Calculated properties

In the lab, Se (P21/c) shows a volume of 28.47 Å³/atom (173 K, diffraction).
Task: estimate the DFT (PBEsol) result for Se (C2, No. 5).
Answer: volume 23.9 Å³/atom

Q: What does DFT (LDA) give for the (001) surface of CoNiGeSi (P21/m) (11.7 Å film) (remark: doubtful: it includes the strain energy of another functional's geometry)?
A: The surface energy is 2.10 J/m2.

Q: What does PBE+D3(BJ) give for the (11-20) surface of LiCl (P63mc) (13.7 Å film)?
A: The ionization energy is 7.74 eV.

Task: estimate the WC result for the AgGaO2(11-20) surface (P3m1, No. 156) (8.0-Å-thick slab) (remark: doubtful: the cells may differ in a second way, such as a distortion that only some of them made, so their differences needn't come from the stated change).
Answer: ionization energy 6.12 eV

Task: estimate the PBE0@PBE result for a (110) film of KCl (thickness ~11 Å, Rb replacing the outermost K atoms).
Answer: theoretical band gap 6.23 eV

Q: What does DFT (PBEsol) give for the CdHgTe2(11-20) surface (P3m1, No. 156) (6.9-Å-thick slab)?
A: The ionization energy is 5.32 eV.

Task: estimate the DFT (PBE) result for the Va_K⁰ defect in KCd4P3 (R-3m, No. 166) ((0001)-oriented, in-plane biaxial strain of -3%, supercell size 32 atoms).
Answer: theoretical widest gap near the Fermi level 0.226 eV and theoretical gap between filled and empty levels 0.000 eV

Task: estimate the DFT (r2SCAN) result for the HfNbC2(11-20) surface (P-6m2, No. 187) (4.8-Å-thick slab).
Answer: surface energy 3.46 J/m2

Task: estimate the DFT (PBE) result for the Zn_In defect (11-fold site) in Pd2In3 (P-3m1, No. 164) (1 of 18 replaced).
Answer: lattice constant a 4.595 Å, lattice constant c 5.599 Å, mean distance from the doped site to its 11 nearest neighbours 2.992 Å and change in volume per atom -1.031 %

Task: estimate the MS2 result for a sheet of AlB3N4 (remark: doubtful: it includes the strain energy of another functional's geometry).
Answer: energy of mixing from BN and AlN as such sheets 277.8 meV/atom

Q: What does DFT (PBE) give for the Nb_Zr defect in BaZrO3 (Cmmm, No. 65) (25% Nb doping, +1.2% biaxial strain in the (110) plane)?
A: The lattice constant a is 5.867 Å, the lattice constant b is 6.056 Å, the lattice constant c is 4.282 Å, the mean distance from the doped site to its 6 nearest neighbours is 2.064 Å and the change in volume per atom is -1.176 %.

Task: estimate the DFT (PBEsol) result for Ti3VO8 (C222, No. 21).
Answer: volume 11.2 Å³/atom

Experiment gives undoped LiBr (Fm-3m) a band gap of 7.9 eV.
Q: What does DFT (LDA) give for a neutral H interstitial in LiBr (I4/mmm) (under +2% of biaxial strain in the (001) plane, 32-atom cell)?
A: The theoretical widest gap near the Fermi level is 1.816 eV and the theoretical gap between filled and empty levels is 1.128 eV.

Task: estimate the DFT (r2SCAN) result for the Zr_Hf defect in HfVSi (P4/nmm, No. 129) (25% Zr doping).
Answer: lattice constant a 3.653 Å, lattice constant c 7.168 Å, mean distance from the doped site to its 5 nearest neighbours 2.733 Å and change in volume per atom 0.802 %

Task: estimate the PET-OMAD-S+D3(BJ) (machine-learned potential) result for the SrCa(110) surface (P4/mmm, No. 123) (11.5-Å-thick slab).
Answer: surface energy 0.51 J/m2

Q: What does vdW-DF-cx give for the Co2AgCu(010) surface (Cm, No. 8) (5.2-Å-thick slab)?
A: The density of states within about 0.2 eV of the Fermi level is 1.030 states/eV per atom, the spin polarisation near the Fermi level is -67.02 % and the largest spin moment on one atom is 1.789 μB.

Q: What does DFT (PBEsol) give for a neutral Li vacancy (8-fold site) in Li2Ga (Cmcm) (36-atom cell, Ga-rich)?
A: The defect formation energy is 0.30 eV.

Task: estimate the HSE06@PBE result for the GaAl2Sb3(100) surface (Imm2, No. 44) (8.7-Å-thick slab).
Answer: ionization energy 5.03 eV

Q: What does DFT (PBEsol) give for YGaO3 (R32, No. 155)?
A: The volume is 12.0 Å³/atom.

Task: estimate the DFT (PBEsol) result for the Va_Pt⁰ defect (next to 12 Pt) in Pt7Au (Fm-3m, No. 225) (32 atoms per supercell).
Answer: mean outward shift of the defect site's first shell of neighbours -0.062 Å and largest shift of a host atom 0.062 Å

Q: What does DFT (PBEsol) give for Sc3In2N5 (I4/mmm, No. 139)?
A: The theoretical band gap is 0.41 eV.

Task: estimate the PBE+D3 result for the CaZn2As2(11-20) surface (P-3m1, No. 164) (6.3-Å-thick slab).
Answer: electron affinity 3.67 eV

Task: estimate the DFT (r2SCAN) result for the Sn_Sb defect in PbSb2O3S3 (Cm, No. 8) (1 of 6 replaced).
Answer: lattice constant a 5.837 Å, lattice constant b 9.965 Å, lattice constant c 5.940 Å, mean distance from the doped site to its 3 nearest neighbours 2.089 Å and change in volume per atom 0.650 %

Q: What does DFT (PBE) give for ScInAl2N4 (R3m, No. 160)?
A: The theoretical widest gap near the Fermi level is 1.552 eV and the theoretical gap between filled and empty levels is 1.552 eV.